We ran HSE12 on Lu2SSe2 (Immm) and found that its calculated bandgap energy is 2.1 eV.
When Mg1 O8 P2 Si1 (C2/m, #12) is calculated with B3PW91, the calculated bandgap energy is 7.2 eV.
When Rb2InGaS4 (P2/m) is calculated with HSE06 hybrid DFT, the calculated bandgap energy is 2.4 eV.
We ran PBEsol+SOC on Cu2 Mn1 Se2 Si1 Te2 (Fmm2, #42) (remark: doubtful: the gap is so narrow that the bands may be crossed or inverted) and found that its calculated bandgap energy is 0.1 eV.
When ordered PbS$_{0.5}$Te$_{0.5}$ (R$\bar{3}$m, #166) is calculated with DFT (PBEsol), the calculated bandgap energy is 0.4 eV.
We ran DFT (PBEsol) on La6 O2 Zr3 (I4/mmm, #139) and found that its calculated bandgap energy is 0.0 eV.
When SnSiGe2 (P3m1) (+4.5% uniaxial strain along [1-100]) is calculated with DFT (PBEsol), the calculated bandgap energy is 0.0 eV.
When wurtzite BAs (P63mc) (-3% uniaxial strain along [0001]) is calculated with DFT (PBEsol), the calculated bandgap energy is 0.8 eV. In the lab, unstrained BAs (cubic (zinc blende), F-43m) shows a band gap of 1.82 eV (single crystal, 300 K, UV-visible absorption).
We ran MS2 on In1 Si1 Sr2 (Amm2, #38) and found that its calculated bandgap energy is 0.0 eV.
When HfSiO4 (P63mc) (on the lattice of TiSiO4) is calculated with HSE06 hybrid DFT, the calculated bandgap energy is 6.5 eV. Measurements on unstrained HfSiO4 (amorphous) find a band gap of 6.0 eV.
When rhombohedral Al4C3 (R-3m) (+0.75% biaxial strain in the (11-20) plane) is calculated with HSE06 hybrid DFT, the calculated bandgap energy is 2.1 eV. Measurements on unstrained Al4C3 (R-3m) find a band gap of 2.0 eV (approximate value).
We ran DFT (PBEsol) on rock-salt ZnO (Fm$\bar{3}$m, #225) and found that its calculated bandgap energy is 0.8 eV. In experiments on ZnO (wurtzite, P63mc), the band gap is 3.37 eV.